CuCrO2 (C2/m), -1% biaxial strain in the (001) plane by PW91 => magnetization M 0.00 μ_B/atom
TiSn3S7Se (P3m1, trigonal) by rev-vdW-DF2 => E_f -0.70 eV/atom
ordered GaP0.5As0.5 (P3m1, trigonal) by LDA => ρ 4.902 g/cm³, mean NN distance 2.368 Å, lattice parameter along the a axis 3.874 Å, unit-cell parameter c 19.18 Å, mean Ga-site bond distance (CN = 4) 2.381 Å
HfMoO5 (Pm) by PBE => lattice parameter along the a axis 3.964 Å, b-axis length 3.797 Å, unit-cell parameter c 6.564 Å, ρ 6.037 g/cm³, mean NN distance 1.889 Å, ∠(a, c) of the conventional cell 99.33 deg
Mg2GeSiN4 (Pc, monoclinic), +2% strain applied along the [100] axis by LDA => lattice parameter along the a axis 5.149 Å, b-axis length 6.459 Å, unit-cell parameter c 5.334 Å, ρ 3.845 g/cm³, mean NN distance 1.852 Å, min. Si–1NN distance 1.745 Å
In2GaAlS6 (P-6m2) by LDA (remark: doubtful: it includes the strain energy of another functional's geometry) => E_f -0.73 eV/atom
AuCu3-type YTl3 (Pm-3m, cubic) by PBE => electronic DOS in a window of about ±0.2 eV centered on the Fermi energy 0.461 states/eV per atom
Sc8AlInN10 (P4/m) by PBEsol => V/N 11.1 Å^3/atom
CoNiSi4 (P4/mmm, tetragonal), +1% strain applied along the [001] axis by PET-OMat-S (machine-learned potential) (remark: without LO-TO splitting) => highest phonon wavenumber at q = 0 (without LO–TO splitting) 379 cm⁻¹
W2MoGe3Si3 (I4mm, tetragonal), under biaxial strain of +2% in the (001) plane, other dimensions fixed by PBEsol (remark: doubtful: the average over energy may be far from the value at the Fermi level itself, and can even change the other way) => electronic DOS in a window of about ±0.2 eV centered on the Fermi energy 0.170 states/eV per atom
cubic calcium metastannate by GW (G0W0@PBE) => theoretical E_gap 3.46 eV [measured: CaSnO3 (Pnma): band gap = 4.4 eV (powder, diffuse reflectance)]
ZrWAs2O2 (Cm) by r2SCAN (remark: doubtful: it includes the strain energy of another functional's geometry) => E_f -1.30 eV/atom
Ga3AlP3As (R3m, rhombohedral), -3% biaxial strain parallel to (11-20) by PW91 => theoretical E_gap 0.95 eV
ordered W0.75Mo0.25Si2 (P2/m, monoclinic) by optB88-vdW => V/N 14.0 Å^3/atom
Zr2N2S (P63/mmc, hexagonal), -3% strain applied along the [1-100] axis by r2SCAN => V/N 14.4 Å^3/atom [measured: unstrained Zr2N2S (P63/mmc): volume = 14.47 Å³/atom (diffraction)]
YScAlN3 (P3m1) by SevenNet-l3i5 (machine-learned potential) => V/N 11.6 Å^3/atom
TaMo3S5Se3 (Pm), +1.5% uniaxial strain along [001] by PBE+D3(BJ) => V/N 18.8 Å^3/atom
Zn4SnSiO8 (I-4, tetragonal) by PBEsol => E_f -1.73 eV/atom
ordered InP0.25As0.75 (Pmm2, orthorhombic), +2.4% biaxial strain parallel to (001) by PBE => maximum first-shell P–neighbour separation r_max 2.633 Å, εzz (z normal to the (001) plane) -2.669 %
yavapaiite-type BaSnP2O8, +2.4% strain applied along the [001] axis by PBE (remark: doubtful) => mh* (harmonic average over directions) 2.571 m_e
B2 AuZn, +1.5% shear, axes [001] and [110] by AM05 => electronic DOS in a window of about ±0.2 eV centered on the Fermi energy 0.242 states/eV per atom, Fermi-surface average of vF 15.07 10⁵ m/s
Ge4SSeTe2 (Pm, monoclinic) by r2SCAN+rVV10 => V/N 24.9 Å^3/atom
Sr2TlAsI2 (P-6m2, hexagonal), under biaxial strain of +2.25% in the (0001) plane, other dimensions fixed by GW (G0W0@PBEsol) => theoretical E_gap 1.05 eV
ScB7N8 (Amm2, orthorhombic) by vdW-DF2 => V/N 10.4 Å^3/atom